Computed values

r²SCAN+rVV10 predicts that Na2O2 [P6/m] has a V/N of 14 Å³ per atom. Experimentally, Na2O2 (P-62m) has a volume of 12.48 Å³/atom (diffraction).

r2SCAN meta-GGA gives Ca1 F6 Na1 Sc1 [No. 143] (spin-restricted) a V/N of 11 Å³ per atom.